1. HfGeSi2O8 (space group C2/m, No. 12): GGA-PBEsol mean electron effective mass 0.40 electron masses
2. ZrMoN2 (zirconium molybdenum nitride) (space group P-6m2, No. 187): MACE-MPA-0 (machine-learned potential) (remark: doubtful: it relaxed to a cell whose proportions differ from the given one's by over 8%) formation energy -0.9 eV per atom
3. NiAs (nickel arsenide) (space group Cmc21, No. 36): GGA-PBEsol lattice constant a 10.82 Å, lattice constant b 6.201 Å, lattice constant c 4.963 Å, density 7.997 g/cm³, mean distance to the nearest neighbour 2.361 Å [observed: a = 10.857, b = 6.268, c = 5.034 Å (diffraction, on the paper's own axes); NiAs (niccolite, P63/mmc): density 7.8 g/cm³]
4. AgAuSb (silver gold antimonide) (space group P4/nmm, No. 129): GGA-PBE (remark: doubtful: it includes the strain energy of another functional's geometry) formation energy 0.1 eV per atom